Calculated properties

Formula & Symmetry & Case & Theory & Remark & Result & lab value \\
\hline
tetragonal KVO₂ & P4/mmm, No. 123 & - & SCAN & - & DOS within ~0.2 eV of E_F 0.579 states/eV per atom; Fermi velocity averaged over the Fermi surface 2.023 10⁵ m/s; spin polarization near E_F 100 %; highest spin magnetic moment among all atomic sites 2.195 μB & - \\
Heusler Co₂FeGe & - & - & r²SCAN & doubtful & DOS within ~0.2 eV of E_F 0.154 states/eV per atom; spin polarization near E_F 93.32 % & - \\
tetragonal NaYAsBr & P4/mmm, No. 123 & -3% biaxial strain parallel to (001) & LDA & doubtful & DOS within ~0.2 eV of E_F 0.039 states/eV per atom & - \\
hexagonal Ti & P6/mmm, No. 191 & - & GGA-PBEsol & - & DOS within ~0.2 eV of E_F 0.968 states/eV per atom; Fermi velocity averaged over the Fermi surface 2.355 10⁵ m/s; polycrystalline shear modulus in the Voigt-Reuss-Hill approximation 64.36 GPa; VRH Young's modulus 163.7 GPa; elastic stiffness coefficient c11 205.9 GPa; elastic stiffness coefficient c12 86.69 GPa & shear modulus = 60 GPa (polycrystal, resonant ultrasound), Young's modulus = 152 GPa (polycrystal, resonant ultrasound), C11 = 178.9 GPa (300 K, measured polycrystal stiffness), C12 = 90.2 GPa (300 K, measured polycrystal stiffness) \\
orthorhombic ZrW₂TiSi₄ & Pmm2, No. 25 & - & GGA-PBE & - & DOS within ~0.2 eV of E_F 0.411 states/eV per atom & - \\
rock-salt InP & - & - & GGA-PBE & - & DOS within ~0.2 eV of E_F 0.523 states/eV per atom; Fermi velocity averaged over the Fermi surface 7.278 10⁵ m/s & - \\
hexagonal Ir₂GaPb & P-6m2, No. 187 & - & GGA-PBEsol & doubtful & DOS within ~0.2 eV of E_F 0.399 states/eV per atom & - \\
Zn5Ge & R32 & - & LDA & - & DOS within ~0.2 eV of E_F 0.226 states/eV per atom & - \\